Calculated properties

- Sc3Se [Pnma, no. 62]: r2SCAN+rVV10 shear modulus 45 GPa, Young's modulus 112 GPa
- MgZr2Be2 [P4/mbm, no. 127], (201)-oriented surface: r²SCAN work function 3.97 eV
- MgIn3 [Pm-3m, no. 221]: r2SCAN+rVV10 density 6.41 g/cm³, cohesive energy 2.51 eV/atom, states at Fermi level 0.318 per eV per atom
- TaV3C2 [Imma, no. 74]: r2SCAN+rVV10 volume 11.7 Å³ per atom
- LiBiTe2 [R-3m, no. 166]: r2SCAN+rVV10 density 6.68 g/cm³, energy above competing phases 6 meV/atom, cohesive energy 2.90 eV/atom
- SrPd2Ga2 [P4/nmm, no. 129], (112)-oriented surface: r²SCAN surface energy 0.93 J/m²
- theta-CuGa2 [P4/mmm, no. 123]: r²SCAN volume 15.2 Å³ per atom [experiment: volume = 15.59 Å³/atom (diffraction)]
- dihafnium silicide [I4/mcm, no. 140], neutral hafnium monovacancy (V(Hf)), hafnium-rich environment: LDA formation energy 4.59 eV